First-principles data

[DFT-PBEsol] Cu₃NiPt₂(100) slab in C2/m, 11.7 Å film: surface energy = 2.25 J/m²
[DFT-PBEsol] ordered Mg₀.₄Cd₀.₆Te(100) slab in I-4m2, 9.2 Å film: theoretical smallest direct gap = 1.790 eV [observed: Mg0.4Cd0.6Te (alloy, F-43m): band gap 2.35 eV (film, 5 K)]